Simulation summary

Rb3I2 (R-3m) / r2SCAN+rVV10 / formation energy -1.33 eV per atom
LiMo$_{2}$O$_{4}$ (P4$_{1}$22) / r2SCAN+U / average volume per atom 11.9 A^3/atom
half-Heusler LiMgBi / r2SCAN / theoretical density 5.13 g/cm^3 / cohesion energy 2.40 eV per atom
KCr$_{3}$O$_{4}$ (Pmmm) / r2SCAN+U / formation energy -1.78 eV per atom
Cs$_{2}$CrS$_{2}$ (Ibam) / PBE / average volume per atom 33.2 A^3/atom
Na$_{5}$Fe$_{3}$O$_{8}$ (P1) / r2SCAN+U / average volume per atom 12.5 A^3/atom
Cs$_{2}$AuInF$_{6}$ (Fm$\bar{3}$m) / r2SCAN / magnetic moment per atom 0.00 Bohr magnetons per atom
RbAlSe2 (C2/c) / r2SCAN+rVV10 / formation energy -1.34 eV per atom
(SCl3)(AsF6) (P63) / r2SCAN+D4 / formation energy -1.57 eV per atom
half-Heusler YPtSb / PBE / average volume per atom 24.2 A^3/atom; vs experimental value: volume 23.05 Å³/atom (diffraction)
MgSn(OH)6 (R3) / r2SCAN+rVV10 / formation energy -1.55 eV per atom
KBaMn$_{2}$Bi$_{3}$ (I4/mmm) / r2SCAN / largest atomic magnetic moment 4.33 μB / magnetic polarization J 0.00 T / abs(P(E$_{F}$)) 0.0 % / ferromagnetic stabilization energy relative to the lowest competing magnetic order -247 meV per magnetic atom